Calculations on monoclinic SrCaMgTeO6 (Cm, #8) with PBEsol (remark: doubtful) yield a harmonic mean of the directional hole effective masses of 1.818 m_e.
Calculations on hexagonal SiGe (P-6m2, #187) with LDA yield a volume per atom of 20.9 Å³ per atom.
With PET-OMat-S (machine-learned potential), we obtain for B4PAsSb2 (Pmm2) (at 3 GPa) a volume per atom of 15.1 Å³ per atom.
With HSE06, we obtain for Cd2HgZnSe4 (Cm) (-0.8% biaxial strain in the (001) plane) a frequency of the lowest Γ-point optical mode (negative values denote imaginary frequencies) of 28.09 cm^-1.
With HLE17, we obtain for trigonal SnGeSi (P-3m1, #164) ((0001) biaxial strain, ε = +4.5%) a theoretical Eg of 0.00 eV.
With HSE06, we obtain for SrCaMgAs2 (Cmc21) a harmonic mean of the directional hole effective masses of 0.342 m_e and a maximum phonon frequency at Γ (simulation cell) of 298.4 cm^-1.
With evGW0@r²SCAN, we obtain for Mg4STe3 (R3m) a theoretical direct gap Eg,dir of 3.446 eV.
With SOGGA, we obtain for CrC (Fm-3m) (-0.8% biaxial strain in the (110) plane) a frequency of the lowest Γ-point optical mode (negative values denote imaginary frequencies) of 494.9 cm^-1.
Calculations on RhPt2Sn (P4/mmm) (+2.4% uniaxial strain along [110]) with HSE06 (remark: without LO-TO splitting) yield a highest-frequency Γ mode without LO–TO splitting of 208 cm^-1.
Calculations on rhombohedral SrCaBi2O6 (R3, #146) (under biaxial strain of -2.25% in the (10-10) plane, other dimensions fixed) with PET-MAD-S 1.6 (machine-learned potential) yield an elastic strain energy of 10.39 meV atom⁻¹ and an average in-plane stress (σxx + σyy)/2 (tensile > 0) of -5.139 GPa.
With HSE06, we obtain for tetragonal Ca4SbTe2Cl (I4/mmm, #139) a theoretical direct gap Eg,dir of 1.945 eV.
Calculations on orthorhombic InBNP (Pmc2_1, #26) with HSE06 yield a density of states within about 0.2 eV of the Fermi energy of 0.027 states/eV per atom.
With TPSS, we obtain for orthorhombic cobalt monoboride (Cmcm, #63) a volume per atom of 7.6 Å³ per atom. Measurements on CoB (Pnma) find a volume of 7.86 Å³/atom (diffraction).
Calculations on SeTe2 (P1) (+0.5% biaxial strain in the (001) plane) with LDA yield a volume per atom of 29.2 Å³ per atom.
With HSE06, we obtain for monoclinic scandium orthotantalate (C2/c, #15) ((001) biaxial strain, ε = -3.6%) a theoretical Eg of 5.41 eV.
With HSE06, we obtain for rhombohedral AuSn2Sb (R-3m, #166) ((0001) biaxial strain, ε = +1%) a theoretical Eg of 0.00 eV.
Calculations on hexagonal elemental nitrogen (P6_3/mmc, #194) (uniaxial [11-20] strain of +1.5%) with rev-vdW-DF2 (remark: without LO-TO splitting) yield a highest-frequency Γ mode without LO–TO splitting of 2366 cm^-1. As measured, unstrained N2 (Pa-3) has a highest zone-centre phonon of 2328 cm⁻¹ (Raman).
Calculations on monoclinic CsAgAu2Se2 (C2/m, #12) with PBEsol yield a formation energy from the elements of -0.41 eV atom⁻¹.
Calculations on NaCdBi (F-43m) with PBEsol yield a volume per atom of 29.3 Å³ per atom.
With PBEsol+D3(BJ), we obtain for tetragonal Rb2HgGeSe4 (I-42m, #121) a theoretical Eg of 1.32 eV.
Calculations on Rh2GaGe (Fm-3m) (on the lattice of Co2GaGe) with r2SCAN yield a frequency of the lowest Γ-point optical mode (negative values denote imaginary frequencies) of 207.9 cm^-1.
Calculations on monoclinic Ta10MoW (C2/m, #12) (under biaxial strain of +1.5% in the (001) plane, other dimensions fixed) with PBEsol yield a density of states within about 0.4 eV of the Fermi energy of 1.159 states/eV per atom, an elastic strain energy of 11.39 meV atom⁻¹ and an average in-plane stress (σxx + σyy)/2 (tensile > 0) of 6.653 GPa.
Calculations on monoclinic Cs2Al2Se3S (Pm, #6) with PBEsol yield a polycrystalline shear modulus in the Voigt-Reuss-Hill approximation of 5.35 GPa, an E_VRH of 14.15 GPa, a maximum phonon frequency at Γ (simulation cell) of 471.4 cm^-1, an energy of mixing ΔE_mix (reference states: CsAlS2 and CsAlSe2, both in space group Ama2) of -2.434 meV atom⁻¹, a Hill-averaged Poisson ratio of 0.323 and a longitudinal wave velocity of the polycrystalline aggregate of 2.457 km/s.
Calculations on trigonal HfZrSnS6 (P312, #149) (at the lattice parameters of HfZrSnSe6) with HSE06+D3(BJ) yield a theoretical Eg of 1.15 eV.